Computed values

crystal, space group, case, theory, remark, result, observed
Cd2SSe, #141, "(110) slab, 3.9 Å thick layer", PBEsol, -, E_vac − E_CBM 4.32 eV, -
Ni5Pd3Cu4Sn4, Pmmm, -, LDA, -, density of states within about 0.4 eV of the Fermi energy 0.545 states/eV per atom, -
TiPt9Pd2 intermetallic, #123, -, r2SCAN, -, length of lattice vector a 3.921 Å; unit-cell edge length c 11.80 Å, -
Ti3Mo3Ru7 intermetallic, #160, "hafnium-on-molybdenum substitution (Hf_Mo) (next to 4 Mo and 12 Ru), 1-in-12 replacement", HSE06, -, ΔE_sub -2.84 eV, -
MgVO3 (magnesium vanadium oxide), #63, "tantalum-on-vanadium substitution (Ta_V), 1-in-6 replacement", HSE06, -, calculated E_gap (HOMO-LUMO) 1.105 eV; total spin magnetic moment of the cell 4 Bohr magnetons; largest local spin magnetic moment μ_spin 1.025 Bohr magnetons, -
La2CrO6 (lanthanum chromium oxide), #15, "sulfur-on-oxygen substitution (S_O) (site 3 of 3), 1-in-24 replacement", DD-PBE0, -, calculated largest eigenvalue gap in the neighborhood of the Fermi level 3.308 eV; calculated E_gap (HOMO-LUMO) 3.308 eV, "undoped La2CrO6 (C2/c): band gap = 2.39 eV (powder, diffuse reflectance absorption edge)"
Sc5SeS5, #2, "(010) slab, 5.5 Å thick layer", r2SCAN, -, specific surface energy 1.64 J m⁻², -
NbNi2 intermetallic, #194, "neutral vacant nickel site (Va_Ni) (site 1 of 2), 36 atoms/cell", r2SCAN, -, average displacement of first-nearest-neighbor atoms away from the defect site -0.132 Å; largest host-atom relaxation distance 0.141 Å, -
Ta4Ru5Zn intermetallic, #123, -, PBEsol, -, cell volume per atom 15.1 Å³/atom, -
YRuSb2 (yttrium ruthenium antimonide), #129, "(100) slab, 13.0 Å thick layer", HSE12s, -, density of states within about 0.2 eV of the Fermi energy 0.337 states/eV per atom, -
PbGeSi7C, #6, -, r2SCAN, -, heat of formation 0.29 eV atom⁻¹, -
WPt12Cu3, P4/mmm, "Ni substituting for Pt (site 5 of 5), 4.17% Ni", PBEsol, -, length of lattice vector a 3.869 Å; unit-cell edge length c 15.27 Å; mean dopant-site bond length (CN = 12) 2.680 Å; volumetric strain based on volume per atom -0.852 %, -
LiTl2TiCl6 (lithium thallium titanium chloride), #148, "(10-10) slab, 4.0 Å thick layer", LDA, doubtful: the smearing may have much effect on the result, E_vac − E_CBM 3.87 eV, -
chalcopyrite ZnSnP2, I-42d, "Pt substituting for Sn, 1 in 10", r²SCAN+D3(BJ), -, calculated largest eigenvalue gap in the neighborhood of the Fermi level 0.463 eV; calculated E_gap (HOMO-LUMO) 0.000 eV, "undoped ZnSnP2 (chalcopyrite, I-42d): band gap = 1.45 eV"
Ta5V4Mo intermetallic, #8, -, MACE-MPA-0 (machine-learned potential), -, modulus of rigidity (Hill average) 47.39 GPa; Young's modulus (Voigt–Reuss–Hill average) 131.7 GPa; maximum zone-centre phonon frequency ω_max of the modelled cell 212.1 1/cm; mixing energy relative to V9Mo and Ta9Mo in the C2/m structure 22.86 meV per atom; isotropic Poisson ratio (VRH) 0.389; longitudinal sound speed in the polycrystalline material 4.574 km s⁻¹, -
Ba2Zn3HgAl2Ge2, #5, -, r2SCAN, -, heat of formation -0.39 eV atom⁻¹, -
Pb3SnS4 (lead tin sulfide), #12, "(010) slab, 6.2 Å thick layer", r²SCAN+SOC, doubtful, workfunction 3.98 eV, -
NbNi4Al5 intermetallic, #123, -, r2SCAN, -, length of lattice vector a 2.855 Å; unit-cell edge length c 15.58 Å, -
In7As3Sb4, C2/m, "Si substituting for In (next to 1 As and 5 Sb), 1 in 21", PBEsol, -, density of states within about 0.4 eV of the Fermi energy 0.486 states/eV per atom, -
Pd6Ag2B (palladium silver boride), #225, "(111) slab, 18.5 Å thick layer", HSE06, -, workfunction 4.82 eV, -
ZrMn6GaGe5 (zirconium manganese gallium germanide), #187, "aluminum-on-germanium substitution (Al_Ge) (site 4 of 4), 1-in-15 replacement", r2SCAN, -, ΔE_sub 0.08 eV, -
BiGaSe3 (bismuth gallium selenide), #11, "(010) slab, 3.9 Å thick layer", HSE06, -, "calculated direct gap Eg,dir 2.955 eV", -
TiV2NiSi2 (titanium vanadium nickel silicide), #166, "(11-20) slab, 3.7 Å thick layer", PBEsol, -, density of states within about 0.2 eV of the Fermi energy 1.181 states/eV per atom, -
Cu2NiAsS4, #121, -, r²SCAN+rVV10, -, density of states within about 0.4 eV of the Fermi energy 0.530 states/eV per atom, -
Ag2SnSiTe4, Fmm2, "Cu substituting for Sn, 1 in 4", LDA, -, calculated E_gap (HOMO-LUMO) 0.000 eV, -
PtAuBi6 intermetallic, #12, -, HSE06, -, density of states within about 0.4 eV of the Fermi energy 0.420 states/eV per atom, -
U2PN2, #164, "arsenic-on-phosphorus substitution (As_P), 1-in-6 replacement", PBEsol, -, length of lattice vector a 3.742 Å; unit-cell edge length c 6.449 Å; mean dopant-site bond length (CN = 6) 2.853 Å; volumetric strain based on volume per atom 0.801 %, -
Sc2HfZrIr2Co2, #115, -, PBEsol, -, cell volume per atom 15.9 Å³/atom, -
HfTiMoNi intermetallic, #99, "(110) slab, 4.5 Å thick layer", PBEsol, -, workfunction 4.27 eV, -
HfP2O6F2, #164, -, MGGAC, -, calculated Eg 5.85 eV, -
NbVB (niobium vanadium boride), #139, "(001) slab, 19.5 Å thick layer", r²SCAN+D3(BJ), -, density of states within about 0.2 eV of the Fermi energy 0.643 states/eV per atom, -
BeZn2Se2Te, #156, "(11-20) slab, 9.9 Å thick layer", r²SCAN+D3(BJ), -, specific surface energy 0.57 J m⁻², -